Simulation summary

1. CdCrSe2 (I212121): DFT (r2SCAN) maximum atomic magnetic moment μ_max 3.51 μB, saturation magnetization 0.47 T, lowest energy among non-FM spin configurations, referenced to FM 29 meV per magnetic atom
2. K2Se3 (Cmc21): HSE06 with spin-orbit coupling computed band-gap energy 1.49 eV
3. CaInBrCl2 (Cmcm): an independent-particle absorption spectrum (r²SCAN+rVV10, shifted to HSE06's gap) optical anisotropy Δn (589 nm) 0.074, index of refraction at 589 nm 2.05, computed absorption onset relative to the band gap 0.09 eV
4. RbBr2 (C2/m): r²SCAN+rVV10 mean atomic volume 34.4 Å3/atom
5. MoSe2 (P63/mmc): a calculation of effective masses (r²SCAN on HSE06+D3's structure, without spin-orbit coupling) smallest principal effective mass of holes 0.77 m₀, hole effective mass in the heaviest direction 1.13 m₀, energy separation between the highest and second-highest valence bands at the VBM k-point 0.87 eV, smallest splitting between the lowest and next conduction bands near the conduction band minimum 0.68 eV, smallest energy separation to the next band among states near the valence band maximum 0.33 eV; vs experiment: MoSe2 (P63/mmc): hole mass 0.6 m_e (monolayer, 80 K, micro-ARPES)
6. TiTa2 (P-3m1): DFT (r2SCAN) enthalpy of formation 0.05 eV atom⁻¹
7. AgGaSiSe4 (I-4): DFT (r2SCAN) maximum thickness-shear electromechanical coupling coefficient k² 1.7 %, largest thin-film transverse piezoelectric coefficient e31,f 0.23 C/m2, (e31,f²/ε)_max 0.6 GPa
8. Ca3BiF4 (P4/mmm): r²SCAN+rVV10, from the optical spectrum conduction-electron plasma energy 4.18 eV
9. KNa2Al3F12 (C2): DFT (r2SCAN) magnetic moment 0.00 μB/atom
10. ScSbO4 (Cmmm): DFT (r2SCAN) enthalpy of formation -2.56 eV atom⁻¹
11. K2PbO2 (P-1): hybrid DFT (HSE06) computed direct gap Eg^dir 2.73 eV
12. RhTe3 (Pnnm): r²SCAN+D4 ρλ along the worst axis 53.4 10⁻¹⁶ Ω m², ratio of the highest to the intermediate plasma energy ħω_p 1.6